Crystal, Symmetry, Case, Functional, Result, lab value
L12 TaCo3, -, (111)-plane biaxial strain: +2.4%, EAM (force field), volume 12.7 Å³ per atom, unstrained TaCo3 (Pm-3m): volume = 12.36 Å³/atom (diffraction)
CuIn3P2S2, P-4m2, -, HSE12s, lowest optical phonon at the zone centre (negative if imaginary) 59.82 cm⁻¹, -